Q: What does HSE06@PBE give for CsRbMgSe₂ (P4̄m2)?
A: The calculated smallest direct gap is 2.650 eV.

Q: What does DFT-PBE give for LaV₄Al₈ (I4/mmm)?
A: The mean atomic volume is 17.1 Å^3/atom.

Task: estimate the DFT-PBE result for BaTiO3 (Amm2) (+3% uniaxial strain along [010]).
Answer: energy difference ΔE with respect to the unstrained lattice 4.985 meV atom⁻¹ and uniaxial stress (+ tensile, − compressive) 3.959 GPa

Q: What does HSE06@PBE give for Al₄N₃F₃ (C2) (+2% biaxial strain in the (001) plane, other dimensions held)?
A: The calculated smallest direct gap is 4.253 eV.

Q: What does DFT-r2SCAN give for LaYTi₂Se₆ (Fm3̄m) (remark: doubtful: it includes the strain energy of another functional's geometry)?
A: The E_f is -1.35 eV atom⁻¹.

Task: estimate the DFT-PBEsol result for WSi₃O₈ (C2) (+2% uniaxial strain along [001], other dimensions held).
Answer: mean nearest-neighbour distance 1.645 Å, shortest W–X distance (X in the first shell) 1.873 Å and distance from W to its farthest first-shell neighbor 1.875 Å

Experimentally, CeCu2Ge2 (I4/mmm) has an ordered moment of 0.74 μB (ThCr2Si2 type, for Ce, incommensurate modulated order, neutron powder diffraction).
Task: estimate the DFT-PBEsol result for CeCu₂Ge₂ (I4/mmm).
Answer: largest local magnetic moment (spin contribution) 0.398 μB

Task: estimate the DFT-PBEsol result for Ba₂AlNbO₆ (barium aluminum niobate) (Fm3̄m).
Answer: volumetric mass density 6.525 g/cm^3, mean nearest-neighbour distance 2.136 Å, lattice parameter a 7.934 Å and average of the 6 shortest interatomic distances from the Al site 1.964 Å

Task: estimate the DFT-PBE result for ZrTi7Si8 (Amm2).
Answer: average DOS within approximately ±0.4 eV of the Fermi level 0.584 states/eV per atom

Task: estimate the PET-MAD-S 1.6 (machine-learned potential) result for Bi₂TiWO₈ (C2).
Answer: mean atomic volume 12.8 Å^3/atom

Task: estimate the DFT-PBE result for CdMn₃Te₄ (P3̄m1) (at 1.5 GPa).
Answer: change in cell volume -2.847 %

Measurements on PbBr2 (Pnma) find a volume of 30.34 Å³/atom (diffraction).
Q: What does DFT (LDA) give for PbBr2 (R-3m) (started as R-3m (form 2))?
A: The mean atomic volume is 32.2 Å^3/atom.

Task: estimate the MACE-MPA-0 (machine-learned potential) result for RuCoNi (C2/m).
Answer: lowest optical phonon frequency at Γ (imaginary shown as negative) 131.6 cm⁻¹

Task: estimate the DFT-r2SCAN result for LiSbO₃ (lithium antimonate) (R3̄) (on the lattice of LiBiO3).
Answer: conduction-band effective mass 0.41 m_0

Q: What does DFT-PBE give for Sn₂GeSe₃ (P3̄m1) (-2.25% biaxial strain in the (0001) plane)?
A: The lattice parameter a is 4.096 Å, the lattice parameter c is 10.51 Å, the volumetric mass density is 5.950 g/cm^3, the mean nearest-neighbour distance is 2.920 Å, the shortest Ge–X distance (X in the first shell) is 2.847 Å and the distance from Ge to its farthest first-shell neighbor is 2.847 Å.

Task: estimate the GFN1-xTB (tight binding) result for In₄AsP₃ (Cc).
Answer: mean atomic volume 26.9 Å^3/atom